trigonal In₆NP₄As (space group P3m1, trigonal), at 0.5 GPa
functional: PET-OMat-S (machine-learned potential)
volume: 25.0 Å^3/atom

half-Heusler TiIrAs (space group F-43m)
functional: MACE-MPA-0 (machine-learned potential)
volume: 17.7 Å^3/atom

Mg3CuAl3Ge2 (space group P-62m)
functional: DFT-r2SCAN
volume: 17.2 Å^3/atom

Zr2InN (space group R-3m)
functional: rVV10
volume: 18.0 Å^3/atom

NbAu3 (space group P4/nmm)
functional: DFT-HSE06
volume: 17.7 Å^3/atom

tetragonal Pd₄S (space group P-42₁c, tetragonal)
functional: DFT-PBEsol
volume: 14.4 Å^3/atom

iridarsenite (IrAs₂)
functional: DFT-r2SCAN
volume: 17.6 Å^3/atom
experiment: volume = 17.34 Å³/atom (diffraction)

Cs3La3S3Te2Se (space group Cm)
functional: HISS
volume: 36.5 Å^3/atom

monoclinic HfSnSe₄ (space group P2/m, monoclinic)
functional: rVV10
volume: 26.7 Å^3/atom

MnP-type NiGe
functional: PET-OMat-S (machine-learned potential)
volume: 13.6 Å^3/atom
experiment: volume = 13.40 Å³/atom (diffraction)

tetragonal CuAu₂AsSe₄ (space group I-42m, tetragonal)
functional: r2SCAN+SOC
volume: 24.1 Å^3/atom

tetragonal FePd₂Cu (space group P4/mmm, tetragonal), +1.5% uniaxial strain along [001]
functional: HISS
remark: doubtful: it relaxed to a cell whose proportions differ from the given one's by over 8%
volume: 14.3 Å^3/atom